Within hybrid DFT (HSE06), orthorhombic BaGe<sub>2</sub>O<sub>5</sub> (Pbam) is found to have a calculated E<sub>g</sub> of 2.96 eV. Within hybrid DFT (HSE06), half-Heusler TiNiSn is found to have a calculated E<sub>g</sub> of 0.60 eV. tetragonal Cs<sub>2</sub>BaBr<sub>4</sub> (I-42d) was studied in TASK, where its calculated E<sub>g</sub> equals 6.81 eV. Within hybrid DFT (HSE06), orthorhombic Ba<sub>2</sub>MnTe<sub>3</sub> (Pnma) is found to have a calculated E<sub>g</sub> of 2.09 eV. trigonal Pb<sub>2</sub>Sb<sub>2</sub>Te<sub>4</sub>S (P-3m1) was studied in HSE06+D3, where its calculated E<sub>g</sub> equals 0.41 eV. trigonal MgZn<sub>3</sub>O<sub>4</sub> (P3m1) was studied in hybrid DFT (HSE06), where its calculated E<sub>g</sub> equals 2.94 eV. Experimentally, MgZn3O4 (alloy, P63mc) has a band gap of 3.83 eV (film, optical absorption). K2NiF4-type Ca<sub>2</sub>GeO<sub>4</sub> was studied in r2SCAN0, where its calculated E<sub>g</sub> equals 6.61 eV. Within DFT (r2SCAN), tetragonal ScAgAl<sub>2</sub> (P4/mmm) is found to have a calculated E<sub>g</sub> of 0.00 eV. Within hybrid DFT (HSE06), cubic Rb<sub>2</sub>KCrCl<sub>6</sub> (Fm-3m) is found to have a calculated E<sub>g</sub> of 4.19 eV. wurtzite-derived Zn<sub>2</sub>SbN<sub>3</sub> was studied in G0W0 with spin-orbit coupling, where its calculated E<sub>g</sub> equals 1.47 eV. Measurements on Zn2SbN3 (alloy, P63mc) find a band gap of 1.55 eV (film, 4.25 K, near-band-edge photoluminescence). trigonal CaMg<sub>2</sub>P<sub>2</sub> (P-3m1) (start: r²SCAN) was studied in GW (G0W0@r2SCAN), where its calculated E<sub>g</sub> equals 2.62 eV. tetragonal CaLa<sub>2</sub>Se<sub>4</sub> (I-42d) was studied in G0W0 with spin-orbit coupling, where its calculated E<sub>g</sub> equals 2.99 eV.